Ti2NbCN2 (Amm2), neutral Nb vacancy (next to 2 C and 4 N), 24-atom cell, from the pure elements by SevenNet-l3i5 (machine-learned potential) → E_form 3.46 eV
CaAuAs (P63/mmc), neutral V(As), 24-atom simulation cell by r²SCAN (remark: doubtful: the moment doesn't fit the electron count, so bands are partly filled on this k-mesh) → total spin magnetic moment of the cell 0.567 μ_B, largest local spin magnetic moment μ_spin 0.035 μ_B
MnBi (manganese bismuth) (P63/mmc), (11-20) surface, 4.3 Å thick by GGA-PBE → ⟨dNN⟩ 2.757 Å, distance between the top and bottom atomic planes of the slab 2.880 Å, minimum interatomic distance 2.757 Å
MgAl2N2 (R-3m), (11-20) surface, 4.5 Å thick by LDA → calculated electronic band gap 0.25 eV
Fe3NiP2 (Pmn21), (100) surface, 5.3 Å thick by GGA-PBEsol → ⟨dNN⟩ 2.208 Å, distance between the top and bottom atomic planes of the slab 3.891 Å, minimum interatomic distance 2.172 Å
RhCo2 (P-3m1), (10-10) surface, 9.0 Å film by PET-OMat-S (machine-learned potential) → surface formation energy 2.27 J/m²
Pt2Si3 (P63/mmc) by GGA-PBE → unit-cell edge length a 3.939 Å, lattice constant c 12.09 Å, mass per unit volume 9.699 g/cm³, ⟨dNN⟩ 2.478 Å, minimum interatomic distance 2.434 Å; vs observed: Pt2Si3 (P63/mmc): a = 3.841, c = 11.924 Å (film, X-ray diffraction)
alpha-LiBi by AM05 → calculated electronic band gap 0.00 eV; vs observed: band gap 0 eV (a metal, no gap)